Computed values

When 4H-SnS2 (space group P63mc) is calculated with PBE0, the calculated largest spacing between adjacent energy levels near the Fermi level is 2.693 eV and the calculated HOMO-LUMO energy gap ΔE_HL is 2.693 eV. In experiments on it, the band gap is 2.22 eV (4-layer polytype, optical absorption).

We ran r2SCAN on the point defect As_Sn in ordered Si0.5Ge0.25Sn0.25 (space group R3m) (1 in 7) and found that its calculated largest spacing between adjacent energy levels near the Fermi level is 0.468 eV and its calculated HOMO-LUMO energy gap ΔE_HL is 0.000 eV.

When MgCd5S3Te3 (space group Pm) is calculated with r2SCAN, the calculated largest spacing between adjacent energy levels near the Fermi level is 1.056 eV and the calculated HOMO-LUMO energy gap ΔE_HL is 1.056 eV.

When the neutral point defect V_Se in WSeTe (space group P6_3mc) (24-atom cell) is calculated with PBE, the calculated largest spacing between adjacent energy levels near the Fermi level is 0.496 eV and the calculated HOMO-LUMO energy gap ΔE_HL is 0.496 eV.

When a neutral S interstitial in Cd4Hg2SSe5 (space group Cm) (36-atom cell) is calculated with HSE06, the calculated largest spacing between adjacent energy levels near the Fermi level is 1.111 eV and the calculated HOMO-LUMO energy gap ΔE_HL is 1.111 eV.

When the point defect As_P in hexagonal Li3P (space group P6_3/mmc) (under +2% of biaxial strain in the (0001) plane, 1 in 18) is calculated with HSE03, the calculated largest spacing between adjacent energy levels near the Fermi level is 1.239 eV and the calculated HOMO-LUMO energy gap ΔE_HL is 1.239 eV.

When the point defect Cl_S (site 2 of 2) in 4H-ZnS (under +2.4% of biaxial strain in the (0001) plane, 25% Cl) is calculated with revPBE, the calculated largest spacing between adjacent energy levels near the Fermi level is 0.954 eV and the calculated HOMO-LUMO energy gap ΔE_HL is 0.000 eV. As measured, undoped ZnS (4H, P63mc) has a band gap of 3.85 eV.

When the point defect Zn_In (next to 1 In and 3 Te) in ordered InTe0.5Se0.5 (space group R3m) (under -4.5% of biaxial strain in the (0001) plane (on the ordered crystal's own axes), 25% Zn) is calculated with LDA, the calculated largest spacing between adjacent energy levels near the Fermi level is 0.333 eV and the calculated HOMO-LUMO energy gap ΔE_HL is 0.000 eV.

We ran TPSS on the neutral point defect V_Li in CaLiP (space group P31m) (27-atom cell) and found that its calculated largest spacing between adjacent energy levels near the Fermi level is 1.523 eV and its calculated HOMO-LUMO energy gap ΔE_HL is 0.000 eV.

When ZrHfGe2O8 (space group C2) is calculated with HSE06@PBE, the calculated largest spacing between adjacent energy levels near the Fermi level is 6.142 eV and the calculated HOMO-LUMO energy gap ΔE_HL is 6.142 eV.

We ran PBE+D3(BJ) on the neutral point defect V_Al (site 2 of 3) in Al3Ga2InN6 (space group P3m1) (36-atom cell) (remark: doubtful: the moment doesn't fit the electron count, so bands are partly filled on this k-mesh) and found that its calculated largest spacing between adjacent energy levels near the Fermi level is 1.071 eV and its calculated HOMO-LUMO energy gap ΔE_HL is 0.000 eV.

We ran HSE06@PBE on MoMgSr2O6 (space group I4/m) and found that its calculated largest spacing between adjacent energy levels near the Fermi level is 4.013 eV and its calculated HOMO-LUMO energy gap ΔE_HL is 4.013 eV. As measured, it has a band gap of 2.7 eV (powder, diffuse reflectance).